{"formula": "wurtzite CdSe", "sg": "P63mc", "xc": "HSE06@PBE", "computed smallest direct gap [eV]": 1.302, "expt.": "band gap = 1.74 eV (300 K)"}
{"formula": "cubic Rb2AgSbCl6", "xc": "LDA (VWN)", "computed smallest direct gap [eV]": 2.220}
{"formula": "YScO3", "sg": "R-3c", "xc": "r2SCAN", "computed smallest direct gap [eV]": 4.439}
{"formula": "ordered GaTe0.5S0.5", "sg": "Ima2", "case": "(001) in-plane biaxial strain of +0.75%", "xc": "PBE", "computed smallest direct gap [eV]": 0.159}
{"formula": "pyrochlore La2Ti2O7", "case": "(001) in-plane biaxial strain of +1%", "xc": "MS2", "computed smallest direct gap [eV]": 3.156, "expt.": "unstrained La2Ti2O7 (monoclinic perovskite, P21): band gap = 3.8 eV"}
{"formula": "ordered CsCl0.5Br0.5", "sg": "P4/mmm", "case": "(001) plane strained biaxially by +3%, remaining dimensions unchanged", "xc": "GW (G₀W₀@PBEsol)", "computed smallest direct gap [eV]": 6.882}
{"formula": "antifluorite Li2O", "case": "(001) plane strained biaxially by +3.6%, remaining dimensions unchanged", "xc": "PBE0@PBE", "computed smallest direct gap [eV]": 6.984}
{"formula": "SiO2", "sg": "Pna21", "case": "[001] axis strained uniaxially by -0.8%", "xc": "LAK", "computed smallest direct gap [eV]": 6.106, "expt.": "unstrained SiO2 (P42/mnm): optical gap = 8.75 eV (single crystal, 290 K, optical absorption threshold)"}
{"formula": "In3GaTeSe3", "sg": "P3m1", "case": "+2% uniaxial strain along [0001]", "xc": "PBEsol+D3(BJ)", "computed smallest direct gap [eV]": 0.394}
{"formula": "CaHF", "sg": "F-43m", "xc": "HSE06@PBE", "computed smallest direct gap [eV]": 6.566}
{"formula": "WMoS3Se", "sg": "P3m1", "xc": "PBE+D3(BJ)", "computed smallest direct gap [eV]": 1.343}
{"formula": "K2AgGaF6", "sg": "Fm-3m", "xc": "HSE06@PBE", "computed smallest direct gap [eV]": 4.120}
{"formula": "KH2PO3S", "sg": "Cm", "xc": "HSE06@PBE", "computed smallest direct gap [eV]": 6.052}
{"formula": "GeS2", "sg": "P42/nmc", "xc": "HSE06", "computed smallest direct gap [eV]": 2.183}
{"formula": "sellaite (MgF2)", "case": "(001) in-plane biaxial strain of +1%", "xc": "GW (G₀W₀@PBE)", "computed smallest direct gap [eV]": 11.06, "expt.": "unstrained MgF2 (P42/mnm): band gap = 12.2 eV"}
{"formula": "Zn3P2", "sg": "Ia-3", "xc": "PBE0@PBE", "computed smallest direct gap [eV]": 1.721, "expt.": "Zn3P2 (P42/nmc): band gap = 1.51 eV (300 K)"}
{"formula": "Hf2TiSiO8", "sg": "I-4m2", "case": "shear strain of +1.2% between the [110] and [001] directions", "xc": "LAK", "computed smallest direct gap [eV]": 4.182}
{"formula": "MoSSe", "case": "2D sheet", "xc": "PBEsol", "computed smallest direct gap [eV]": 1.711}
{"formula": "NaLiC2", "sg": "Imm2", "xc": "GW (G₀W₀@PBE)", "computed smallest direct gap [eV]": 5.738}
{"formula": "rocksalt KI", "case": "under 2 GPa", "xc": "HSE06@PBE", "computed smallest direct gap [eV]": 5.136, "expt.": "KI (Fm-3m) at ambient pressure: band gap = 6.3 eV"}
{"formula": "ScGaO3", "sg": "Pnma", "xc": "HSE06", "computed smallest direct gap [eV]": 6.153}
{"formula": "rorisite (CaFCl)", "sg": "P4/nmm", "xc": "rev-vdW-DF2", "computed smallest direct gap [eV]": 5.586}
{"formula": "ordered ZnSe0.5S0.5", "sg": "P-4m2", "case": "(001) in-plane biaxial strain of +1%", "xc": "GW (G₀W₀@PBE)", "computed smallest direct gap [eV]": 2.631}
{"formula": "cubic La2O3", "case": "(111) in-plane biaxial strain of +0.8%", "xc": "HSE06@PBE", "computed smallest direct gap [eV]": 5.286, "expt.": "La2O3 (C-form, Ia-3): optical gap = 5.6 eV (film, onset of strong absorption, UV absorption edge)"}